Al-Ag compound AlAg (P4/mmm), 1 + 1 superlattice | r2SCAN+rVV10 | volume 16.3 Å³ per atom [observed: AlAg (R-3m): volume = 17.18 Å³/atom (diffraction)]
lead zirconium ruthenium oxide (Pb2ZrRuO6) (R3m) | DFT-PBE | formation energy -1.74 eV per atom
ordered Mo0.5W0.5B2 (P-3m1), 4 + 4 superlattice | DFT-PBEsol | density of states within about 0.4 eV of the Fermi level 0.288 states/eV per atom
InS, sheet, two layers, parallel, S over S | PBEsol+D3 | electron affinity 4.91 eV
sodium silver gold oxide (NaAgAu2O2) (Cmme), 1 + 1 superlattice | DFT-PBEsol | density 8.637 g/cm³ | mean distance to the nearest neighbour 2.040 Å | lattice constant a 6.635 Å | lattice constant b 7.504 Å | lattice constant c 8.600 Å | mean distance from Ag to its 2 nearest neighbours 2.107 Å
In4N2SbAs (Pmm2), 1 + 1 superlattice | r2SCAN+D4 | calculated band gap 0.00 eV
AlInB2Sb4 (P-4m2), 1 + 1 superlattice | PBE+D3(BJ) | volume 24.6 Å³ per atom
TiWC (P3m1) | BLYP | density of states within about 0.4 eV of the Fermi level 0.454 states/eV per atom
ordered W0.5Mo0.5Ni3 (P-6m2) | EAM (force field) | highest zone-centre vibration of the computed cell 294.0 cm⁻¹
ordered In0.5Al0.25Ga0.25P (P-4m2), 1 + 1 superlattice | GFN1-xTB (tight binding) | volume 23.8 Å³ per atom
zirconium tungsten nitride (ZrWN2) (P-3m1), 3 + 3 superlattice | SevenNet-l3i5 (machine-learned potential) | formation energy -0.70 eV per atom
InAlGaN3 (Pmm2), 2 + 2 superlattice | DFT-PBEsol | formation energy -0.68 eV per atom